Computed values

Formula	Symmetry	System	experiment	Theory	Remark	Result
intermetallic PtIr3	#10	-	-	LAK	-	electronic DOS in a window of about ±0.2 eV centered on the Fermi energy 1.149 states/eV per atom; ⟨vF⟩ 5.219 10⁵ m/s
ScCuOTe	Pmm2	+3% biaxial strain in the (001) plane, other dimensions held	-	DFT-HSE06	-	calculated minimum direct band gap 0.468 eV
SrPbTi2O6	Pmm2	+1.6% biaxial strain in the (100) plane	-	DFT-PBEsol	without LO-TO splitting	highest Γ-point phonon frequency 674 cm^-1
HfO2	P42/nmc	+1% uniaxial strain along [001]	unstrained HfO2 (P21/c): highest zone-centre phonon = 773 cm⁻¹ (Raman scattering)	DFT-PBEsol	without LO-TO splitting	highest Γ-point phonon frequency 676 cm^-1
intermetallic Li2MgSn	#123	-	-	DFT-PBEsol	doubtful	⟨vF⟩ 9.737 10⁵ m/s
NbW2	I4/mmm	-1.6% biaxial strain in the (001) plane	-	DFT-PBEsol	-	calculated electronic band gap 0.00 eV
intermetallic K3Ag3Bi2	#187	-	-	PET-OMat-S (machine-learned potential)	-	volume per atom 33.1 Å3/atom
PbCaZr2O6 (lead calcium zirconium oxide)	#123	-	-	MACE-MPA-0 (machine-learned potential)	-	formation energy -2.88 eV per atom
Bi	#129	-	-	DFT-r2SCAN	doubtful	electronic DOS in a window of about ±0.4 eV centered on the Fermi energy 0.563 states/eV per atom
TlIn3Sb4 (thallium indium antimonide)	#156	-	-	SevenNet-0 (machine-learned potential)	-	formation energy -0.06 eV per atom
ordered Ga0.5Al0.5P0.25As0.75	#115	+1% isotropic strain within the (001) plane	-	DFT (LDA)	-	mh* (harmonic average over directions) 0.190 m0
ZnSn3O4 (zinc tin oxide)	#99	-	-	DFT (LDA)	-	me* 0.57 m0
NiW3	Fm-3m	-	-	SevenNet-0 (machine-learned potential)	-	lowest Γ-point phonon frequency excluding acoustic modes (imaginary reported as negative) 101.6 cm^-1
CaF2-type NiSi2	-	-1.5% isotropic strain within the (001) plane	-	DFT (LDA)	-	lowest Γ-point phonon frequency excluding acoustic modes (imaginary reported as negative) 318.0 cm^-1
SnSSe	P2/m	+2% uniaxial strain along [001]	-	PBE+D3	-	lowest Γ-point phonon frequency excluding acoustic modes (imaginary reported as negative) 64.43 cm^-1
ordered Ba0.5Ca0.5ZrO3	#63	-	-	DFT-r2SCAN	-	volume per atom 14.0 Å3/atom